Calculated properties

compound & symmetry & case & method & remark & result & experimental value \\
\hline
Ta$_2$WVTe$_8$ & P3m1, trigonal & - & r2SCAN+rVV10 & - & lattice constant a 3.637 Å; lattice constant c 28.16 Å; density 8.329 g/cm³; mean distance to the nearest neighbour 2.759 Å; shortest distance from V to its first shell of neighbours 2.718 Å; longest distance from V to its first shell of neighbours 2.718 Å & - \\
Co$_2$PtGa$_3$ & P4/mmm, tetragonal & same cell size and shape as Ru$_2$PtGa$_3$ & DFT (PBEsol) & - & net magnetic moment 0.21 μB per atom & - \\
InWN$_3$ & Pmc2$_1$, orthorhombic & - & DFT (PBEsol) & - & theoretical band gap 0.88 eV & - \\
Mg$_6$Zr$_3$Sc$_5$ & Amm2, orthorhombic & 50% unlike-species pairs, Amm2 ordering & MACE-MPA-0 (machine-learned potential) & - & formation energy -0.04 eV per atom & - \\
Ba2C2I & C2/c & - & DFT (PBEsol) & - & density of states within about 0.2 eV of the Fermi level 0.426 states/eV per atom & - \\
CoNi$_3$Cu$_4$ & R3m, rhombohedral & - & r2SCAN meta-GGA & - & net magnetic moment 0.45 μB per atom & - \\
TbSF & P4/nmm & - & DFT (PBEsol) & - & density of states within about 0.2 eV of the Fermi level 2.360 states/eV per atom; spin polarisation near the Fermi level -100 %; largest spin moment on one atom 5.795 μB & - \\
Tl3AgH4 & Imm2 & - & DFT (PBEsol) & without LO-TO splitting & highest zone-center phonon frequency 1211 cm⁻¹ & - \\
HgZnSSe & R3m & - & Stillinger-Weber (force field) & - & shear modulus (Hill average) 25.46 GPa; Young's modulus (Hill average) 67.94 GPa; elastic constant C11 100.4 GPa; elastic constant C12 51.11 GPa; elastic constant C13 49.22 GPa; elastic constant C33 116.7 GPa & - \\
Ba4AsCl5 & Immm & - & MACE-MPA-0 (machine-learned potential) & - & lowest optical phonon at the zone centre (negative if imaginary) 40.38 cm⁻¹ & - \\
Cs4Li3AgTi2Te8 & C2 & +2% biaxial strain in the (001) plane, other dimensions held & mBJ & - & theoretical smallest direct gap 1.784 eV & - \\
ordered Ta$_{0.25}$Nb$_{0.75}$As$_{0.25}$P$_{0.75}$ & Cm, monoclinic & -4.5% (001) biaxial strain & DFT-LDA & - & theoretical band gap 0.00 eV & - \\
Sc$_2$ZnSb$_4$ & P-4m2, tetragonal & -0.8% (001) biaxial strain & r2SCAN meta-GGA & - & mean in-plane stress, positive in tension -1.086 GPa & - \\
SrLaRu$_2$Ge$_2$ & P4mm, tetragonal & strained +4.5% in shear between [100] and [001] & DFT-LDA & - & density of states within about 0.2 eV of the Fermi level 0.726 states/eV per atom; energy relative to the unstrained cell 3.128 meV/atom; shear stress 1.034 GPa & - \\
LaBiFe$_2$O$_6$ & Pmn2$_1$, orthorhombic & - & DFT (PBEsol) & - & net magnetic moment 0.59 μB per atom & - \\
Nb4Zn & Fmmm & - & BLYP & - & theoretical band gap 0.00 eV & - \\
C$_6$H$_6$AlIO$_2$ & P-1, triclinic & 2 GPa & rev-vdW-DF2 & - & theoretical smallest direct gap 2.922 eV & - \\
AgBi$_2$S$_3$Cl & P2$_1$/m, monoclinic & - & DFT (PBEsol) & - & volume 22.5 Å³ per atom & volume = 23.39 Å³/atom (diffraction) \\
Nb$_2$W$_4$C$_3$N$_3$ & P3m1, trigonal & - & DFT-LDA & doubtful: it includes the strain energy of another functional's geometry & formation energy -0.59 eV per atom & - \\
Lu$_3$In$_5$ & Cmmm, orthorhombic & - & r2SCAN meta-GGA & - & bulk modulus 65 GPa & - \\
Al2NbW5 & Cmmm & - & r2SCAN+SOC & - & volume 15.8 Å³ per atom & - \\
C$_7$H$_5$ClO$_2$ & P2$_1$, monoclinic & - & r2SCAN+D3(BJ) & - & formation energy -0.28 eV per atom & - \\
TiCo$_5$ & F-43m, cubic & - & mTASK & doubtful & net magnetic moment 1.29 μB per atom & - \\
HfMn$_3$Ga$_8$ & P3m1, trigonal & 1.5 GPa & TM & - & density of states within about 0.4 eV of the Fermi level 0.459 states/eV per atom; spin polarisation near the Fermi level -6.90 %; largest spin moment on one atom 3.625 μB & - \\
Sc$_4$As$_2$SbSe & P2/m, monoclinic & - & DFT-LDA & - & density of states within about 0.2 eV of the Fermi level 0.317 states/eV per atom & - \\
alpha-cadmium indium selenide & - & - & PBEsol+D3(BJ) & - & theoretical band gap 0.93 eV & band gap = 1.55 eV (α, indirect, photoconductivity) \\
Cs2NaLi2Br5 & P1 & +1.5% uniaxial strain along [100] & HSE12 & doubtful: the cell's symmetry or starting geometry may have kept it from a lower structure & theoretical band gap 5.75 eV & - \\
NbFe$_2$Au$_8$ & C2/m, monoclinic & - & DFT (PBEsol) & - & volume 16.1 Å³ per atom & - \\
VRu7 & Fm-3m & on the lattice of VNi7 & r2SCAN meta-GGA & - & shear modulus (Hill average) 332.0 GPa; Young's modulus (Hill average) 876.8 GPa; elastic constant C11 1068 GPa; elastic constant C12 687.5 GPa; elastic constant C44 482.0 GPa; Poisson's ratio (Hill average) 0.321 & - \\
Ta3MoN2 & P3m1 & +3% biaxial strain in the (0001) plane & r2SCAN meta-GGA & - & density of states within about 0.2 eV of the Fermi level 0.495 states/eV per atom; energy relative to the unstrained cell 19.95 meV/atom; mean in-plane stress, positive in tension 8.447 GPa & - \\
V$_8$Re & I4/mmm, tetragonal & - & HSE06 hybrid DFT & - & theoretical band gap 0.00 eV & - \\
NaAg$_2$InCl$_6$ & R3, rhombohedral & - & r2SCAN meta-GGA & - & volume 24.2 Å³ per atom & - \\